Simulation summary

Compound; Symmetry; System; measured; Theory; Remark; Result
GeScSbSe2Te2; I-4m2; -2.4% uniaxial strain along [001]; -; DFT-PBE; doubtful; near-Fermi-level density of states (DOS, window half-width ≈ 0.2 eV) 0.143 states/eV per atom
Nb2Mo3; C2/m; +1% uniaxial strain along [100]; -; r²SCAN+D3(BJ); -; near-Fermi-level density of states (DOS, window half-width ≈ 0.2 eV) 0.529 states/eV per atom
C₃Si₅; Pm; -; -; rSCAN; -; near-Fermi-level density of states (DOS, window half-width ≈ 0.2 eV) 0.122 states/eV per atom
Sc3Tl; Pm-3m; -; -; DFT-PBE; -; "near-Fermi-level density of states (DOS, window half-width ≈ 0.2 eV) 2.023 states/eV per atom; ⟨v_F⟩ 1.555 10⁵ m/s; VRH shear modulus G 27.53 GPa; polycrystalline Young's modulus (Hill) 71.60 GPa; elastic stiffness constant C11 88.73 GPa; elastic stiffness constant C12 45.26 GPa"
CGe₄Si₃Sn₂; R3m; at 6 GPa; -; DFT-PBEsol; -; near-Fermi-level density of states (DOS, window half-width ≈ 0.2 eV) 0.168 states/eV per atom
L10 CoPt; P4/mmm; at 6 GPa; CoPt (P4/mmm): ordered moment 1.7 μB (for Co, on a powder); DFT-r2SCAN; -; "near-Fermi-level density of states (DOS, window half-width ≈ 0.2 eV) 0.724 states/eV per atom; ⟨v_F⟩ 4.680 10⁵ m/s; spin polarization near the Fermi level -59.05 %; largest local magnetic moment (spin contribution) 2.126 μ_B"
ruthenium metal; -; -; shear modulus 173 GPa (hcp, 298 K, annealed), Young's modulus 431.49 GPa (hcp), C11 563 GPa (hcp, 300 K), C12 187.8 GPa (hcp, single crystal, 298 K, adiabatic); DFT-PBE; -; "near-Fermi-level density of states (DOS, window half-width ≈ 0.2 eV) 0.796 states/eV per atom; ⟨v_F⟩ 6.572 10⁵ m/s; VRH shear modulus G 196.7 GPa; polycrystalline Young's modulus (Hill) 490.2 GPa; elastic stiffness constant C11 580.6 GPa; elastic stiffness constant C12 192.2 GPa"
CrB-type vanadium monoboride; Cmcm; +0.75% biaxial strain in the (001) plane; -; DFT-PBE; -; "near-Fermi-level density of states (DOS, window half-width ≈ 0.2 eV) 0.314 states/eV per atom; ⟨v_F⟩ 3.828 10⁵ m/s; E_strain 2.014 meV atom⁻¹; mean in-plane stress (negative in compression) 4.712 GPa"
AsGa₃Sb₂; P3m1; +3% biaxial strain in the (0001) plane, other dimensions held; -; PBE+D4; -; near-Fermi-level density of states (DOS, window half-width ≈ 0.2 eV) 0.045 states/eV per atom
Ag₅CuSn₂; Pmm2; -0.5% uniaxial strain along [010]; -; DFT-r2SCAN; -; "near-Fermi-level density of states (DOS, window half-width ≈ 0.2 eV) 0.262 states/eV per atom; E_strain 0.113 meV atom⁻¹; uniaxial stress (tension positive) -0.384 GPa"
yttrium monoxide; F4̄3m; -2% biaxial strain in the (110) plane; -; DFT-PBEsol; -; "near-Fermi-level density of states (DOS, window half-width ≈ 0.2 eV) 0.743 states/eV per atom; ⟨v_F⟩ 3.989 10⁵ m/s; E_strain 8.726 meV atom⁻¹; mean in-plane stress (negative in compression) -3.841 GPa"
AgIn₂Sn₂; I4mm; -; -; revPBE; -; near-Fermi-level density of states (DOS, window half-width ≈ 0.2 eV) 0.452 states/eV per atom
CGeSi₂; R3m; +1.6% biaxial strain in the (0001) plane; -; SCAN; -; near-Fermi-level density of states (DOS, window half-width ≈ 0.2 eV) 0.165 states/eV per atom
beta-Cr2N; P-31m; +1.5% biaxial strain in the (0001) plane, other dimensions held; -; r²SCAN+rVV10; -; near-Fermi-level density of states (DOS, window half-width ≈ 0.2 eV) 0.980 states/eV per atom
Fe3Si; Pm-3m; -; Fe3Si (DO3 ordered, Fm-3m): ordered moment 1.35 μB (for Fe, polarized neutron diffraction); DFT (LDA); -; "near-Fermi-level density of states (DOS, window half-width ≈ 0.2 eV) 1.407 states/eV per atom; ⟨v_F⟩ 1.791 10⁵ m/s; spin polarization near the Fermi level -51.88 %; largest local magnetic moment (spin contribution) 1.494 μ_B"
CNbSiTa; R3m; -; -; DFT-r2SCAN; -; "near-Fermi-level density of states (DOS, window half-width ≈ 0.2 eV) 0.636 states/eV per atom; ⟨v_F⟩ 5.133 10⁵ m/s"
CuH₃K; Pm3̄m; on the lattice of KCrH3; -; DFT-PBEsol; doubtful; near-Fermi-level density of states (DOS, window half-width ≈ 0.2 eV) 0.156 states/eV per atom
manganese(II) telluride; P6₃/mmc; +2.25% shear strain between [0001] and [1-100]; -; DFT-PBE; doubtful; near-Fermi-level density of states (DOS, window half-width ≈ 0.2 eV) 0.307 states/eV per atom
BiCoCuSn; P3m1; -; -; r²SCAN+rVV10; -; "near-Fermi-level density of states (DOS, window half-width ≈ 0.2 eV) 0.624 states/eV per atom; ⟨v_F⟩ 4.929 10⁵ m/s"
BiTaTe₄; R3̄m; -; -; DFT-PBE; -; near-Fermi-level density of states (DOS, window half-width ≈ 0.2 eV) 0.661 states/eV per atom
BrSbZn₂; R3m; -; -; DFT (LDA); -; "near-Fermi-level density of states (DOS, window half-width ≈ 0.2 eV) 0.147 states/eV per atom; VRH shear modulus G 10.60 GPa; polycrystalline Young's modulus (Hill) 29.26 GPa; elastic stiffness constant C11 68.81 GPa; elastic stiffness constant C12 49.63 GPa; elastic stiffness constant C13 22.97 GPa"
Hf2ZrMoN4; P3m1; at 5 GPa; -; DFT-PBEsol; -; near-Fermi-level density of states (DOS, window half-width ≈ 0.2 eV) 0.393 states/eV per atom
Mo3Nb2VS12; -; sheet, +1.5% biaxial strain in its plane; -; GFN1-xTB (tight binding); -; "near-Fermi-level density of states (DOS, window half-width ≈ 0.2 eV) 0.871 states/eV per atom; E_strain 3.933 meV atom⁻¹; average in-plane stress σ_2D (+ tensile, − compressive) 1.238 N/m"
AlCZr₂ MAX phase; P6₃/mmc; -; -; DFT (LDA); -; near-Fermi-level density of states (DOS, window half-width ≈ 0.2 eV) 0.352 states/eV per atom